PET-OMat-S (machine-learned potential) predicts that InAs in P6_3/mmc has a Voigt–Reuss–Hill shear modulus of 10.08 GPa, an E_Hill of 28.51 GPa and a ΔE relative to the WZ phase of 231.7 meV atom⁻¹. When InAs (F-43m) is measured, the shear modulus is 29.5 GPa (isotropic average of measured elastic constants) and the Young's modulus is 74 GPa. Tersoff (force field) gives SiO2 in Ima2 (biaxial ε∥ = -1.2%, (001) plane) a volume of 18 Å³ per atom. As measured, unstrained SiO2 (P3221) has a volume of 12.58 Å³/atom (298 K, diffraction). PET-OMAD-S (machine-learned potential) gives Pt an aggregate compressional wave velocity VP of 3.828 km/s, a transverse wave speed cT in a polycrystalline solid of 1.355 km/s and a θD from elastic constants of 185.9 K. In the lab, Pt (Fm-3m) shows a longitudinal speed of sound of 4.08 km/s (polycrystal), a transverse speed of sound of 1.73 km/s (293 K) and a Debye temperature of 225 K (fcc, 298 K). PET-OMAD-S (machine-learned potential) gives Cd4SSe2Te in P3m1 (biaxial ε∥ = +1%, (0001) plane) a lowest optical phonon frequency at Γ (imaginary shown as negative) of 26.33 cm^-1. r2SCAN+rVV10 predicts that Ge2C3 in R3m has a volume of 11 Å³ per atom. PBEsol gives CuMn4FeS8 in F-43m a volume of 15 Å³ per atom. PET-OMAD-S (machine-learned potential) predicts that Ta3Si5C8 in P-4 has a volume of 12 Å³ per atom. PBE gives Sr2ZrTiO6 in P4/mmm a computed energy band gap of 1.8 eV. PBEsol predicts that Ba2SnTiO6 in P4/mmm (lattice fixed to that of Pb2SnTiO6) (remark: without LO-TO splitting) has a highest Γ-point phonon frequency of 752 cm^-1. PBE predicts that AlGaF6 in R-3 has a cell parameter a of 5.067 Å, a cell length c of 12.95 Å, a volumetric mass density of 3.645 g/cm^3, a mean distance to the closest neighbouring atom of 1.839 Å, a distance from aluminum to the closest atom in its first coordination shell of 1.828 Å and a longest center-to-vertex distance in the Al coordination polyhedron of 1.828 Å. PET-MAD-S 1.6+D3(BJ) (machine-learned potential) predicts that LiHgP in F-43m has a Voigt–Reuss–Hill shear modulus of 33.58 GPa, an E_Hill of 84.82 GPa, an elastic constant C11 of 92.14 GPa, an elastic constant C12 of 43.31 GPa, an elastic constant C44 of 41.58 GPa and a polycrystalline Poisson's ratio ν (Hill average) of 0.263. PBEsol gives Ba2FeNbO6 in I4/mmm a largest local magnetic moment (spin contribution) of 3.902 μ_B. PET-OMat-S (machine-learned potential) gives Ru (biaxial ε∥ = +1%, (0001) plane) (remark: without LO-TO splitting) a highest Γ-point phonon frequency of 244 cm^-1. PBEsol gives Li3Zr2Ir3B in R3m (under uniaxial strain of -1.5% in the [0001] direction) a volume of 14 Å³ per atom. PBE gives Ru2Cu in I4/mcm (lattice fixed to that of Co2Cu) a mean distance to the closest neighbouring atom of 2.321 Å and a mean Ru-site bond distance (CN = 5) of 2.407 Å. LDA predicts that CsCuS2 in Cmcm (remark: without LO-TO splitting) has a highest Γ-point phonon frequency of 411 cm^-1. MACE-MPA-0 (machine-learned potential) predicts that FeCoAl2As2 in R-3m (remark: without LO-TO splitting) has a highest Γ-point phonon frequency of 258 cm^-1. r2SCAN gives Sr3Ti2HfO9 in P4/mmm (remark: doubtful: it includes the strain energy of another functional's geometry) a formation energy of -3.6 eV/atom. PBEsol predicts that MgZn7O8 in Cm has an electron effective mass of 0.17 m_e. PBEsol gives HfTi4N5 in R-3m (biaxial ε∥ = -1%, (0001) plane) a volume of 10 Å³ per atom. revPBE+D3(BJ) predicts that InGa4P5 in I-4m2 has a directional harmonic mean hole mass ⟨1/mh*⟩⁻¹ of 0.218 m_e. PBE+SOC gives GaAlN2 in P3m1 (under uniaxial strain of -1.5% in the [11-20] direction) a computed energy band gap of 3.1 eV. PBE+U predicts that NaHg2NiF7 in Imma has a formation energy of -2.0 eV/atom. HSE06+D3(BJ)-ATM gives ZnCd3O4 in P-43m (-0.5% biaxial strain in the (001) plane) a computed min. direct gap of 1.199 eV. In experiments on unstrained ZnCd3O4 (alloy, Fm-3m), the optical gap is 2.8 eV.